Crystal & Symmetry & Case & Theory & Remark & Result & experiment \\
\hline
rhombohedral Bi₃S₄ & R3̄m & biaxially strained by -1.6% in the (0001) plane & HSE06+D3(BJ) & doubtful & strain energy per atom 4.190 meV per atom & - \\
tetragonal CuYSi & P4/nmm & under 3 GPa & DFT (r2SCAN) & - & (V − V0)/V0 -2.791 % & - \\
BeHg3S4 & I-42m & - & PET-OMat-S (machine-learned potential) & - & B0 58 GPa & - \\
orthorhombic NiIrHf & Cmcm & - & SevenNet-0 (machine-learned potential) & - & frequency of the lowest Γ-point optical mode (negative values denote imaginary frequencies) 49.60 cm-1 & - \\
Fe2Al3 & I4/mmm & - & DFT (r2SCAN) & - & spin polarization P close to the Fermi level -41.46 % & - \\
ZrPt4S4Se6 & P3m1 & - & GFN1-xTB (tight binding) & - & N(E) within ~0.4 eV of EF 0.343 states/eV per atom & - \\
AgCNS & C2/c & +3% uniaxial strain along [100], other dimensions held & N12-SX & - & theoretical Eg (direct) 3.762 eV & - \\
rokühnite (H₄FeO₂Cl₂) & - & uniaxial strain ε = +3% along [001] & DFT (r2SCAN) & doubtful: the cells may be in different spin or electronic states, so their differences needn't come from the stated change & unit-cell edge length a 7.250 Å; lattice constant b 8.364 Å; volumetric mass density 2.446 g/cc; mean nearest-neighbour distance 1.361 Å; minimum first-shell distance around Fe 2.032 Å; longest Fe–X distance (X = first-shell neighbor) 2.032 Å & H4FeO2Cl2 (C2/m): a = 7.352, b = 8.561, c = 3.637 Å (298 K, X-ray powder diffraction, on the paper's own axes); unstrained H4FeO2Cl2 (C2/m): density = 2.358 g/cm³ \\
monoclinic Ga₄CdAs₄Se & Cm & constrained to the CdGa₄P₄Se lattice & DFT-PBEsol & doubtful: it relaxed to a cell whose proportions differ from the given one's by over 8% & theoretical Eg (direct) 0.888 eV & - \\
tetragonal Al₃Ag₃Co₂ & P4/mmm & under 2.5 GPa & DFT-PBEsol & - & (V − V0)/V0 -1.760 % & - \\
trigonal CrNaSe₂ & P3̄m1 & under 3 GPa & optPBE-vdW & - & largest atomic spin magnetic moment 2.964 Bohr magnetons; E_MAE (easy axis > 0) 0.006 meV per atom; Ku 0.046 MJ/m³; μ_orb of the most magnetic element 0.005 Bohr magnetons & CrNaSe2 (R-3m) at ambient pressure: ordered moment = 2.36 μB (for Cr, powder neutron diffraction) \\
rhombohedral Ti₂MgC & R3̄m & - & v2-sregTM & - & N(E) within ~0.2 eV of EF 0.557 states/eV per atom; mean Fermi velocity ⟨vF⟩ 2.689 10⁵ m/s & - \\
cubic AlRuCrHf & F4̄3m & biaxially strained by +1.6% in the (111) plane & DFT (r2SCAN) & - & largest atomic spin magnetic moment 3.234 Bohr magnetons; strain energy per atom 8.919 meV per atom; average in-plane stress (tensile positive) 5.619 GPa & - \\
L12-ordered Cu₃Ag & - & - & DFT (r2SCAN) & - & B0 141 GPa & - \\
orthorhombic ordered W₀.₂₅Mo₀.₇₅S₀.₅Te₁.₅ & Imm2 & biaxially strained by +1.5% in the (010) plane & rev-vdW-DF2 & - & hole eff. mass (directional harmonic avg.) 1.298 m0; average in-plane stress (tensile positive) 2.442 GPa & - \\
orthorhombic Cr₄Ba₂As₄N & Pmmm & ferromagnetic (100) planes stacked antiferromagnetically & DFT (r2SCAN) & - & atomic volume 20.7 Å^3/atom & - \\
cubic GaRuPdHf & F4̄3m & - & MACE-MPA-0 (machine-learned potential) & without LO-TO splitting & maximum zone-center phonon frequency (no LO-TO splitting) 161 cm-1 & - \\
orthorhombic tin telluride & Pnma & - & OFR2 & doubtful: it includes the strain energy of another functional's geometry & total energy with respect to the NiAs structure type -41.49 meV per atom & - \\
rhombohedral Y₃O₂ & R3̄m & - & DFT (LDA) & - & atomic volume 16.8 Å^3/atom & - \\
Fe2Co9Pd & P3m1 & +2% uniaxial strain along [0001] & EAM (force field) & - & strain energy per atom 3.451 meV per atom; uniaxial stress (tension positive) 4.746 GPa & - \\
rhombohedral Mn₂Na₂NiO₆ & R3 & constrained to the NiAg₂Mn₂O₆ lattice & PBEsol+DMFT & - & largest long-lived d-shell local moment in the paramagnetic state 2.955 Bohr magnetons; highest instantaneous on-site magnetic moment of the d electrons 3.132 Bohr magnetons & - \\
monoclinic C₁₀H₄F₃NO₂S & P2₁/c & under 2 GPa & rVV10 & without LO-TO splitting & maximum zone-center phonon frequency (no LO-TO splitting) 3218 cm-1 & - \\
cubic silver tetracyanoborate & P4̄3m & uniaxial strain ε = -1.6% along [001] & DFT-PBEsol & - & strain energy per atom 0.126 meV per atom; uniaxial stress (tension positive) -0.112 GPa & - \\
Sc6In2N & Fm-3m & - & rSCAN & doubtful: it includes the strain energy of another functional's geometry & ΔEf -0.85 eV per atom & - \\